compound  experiment  theory  atomic volume [Å³/atom]
B1 SiC  SiC (R3m): volume 10.36 Å³/atom (diffraction)  PBE  8.4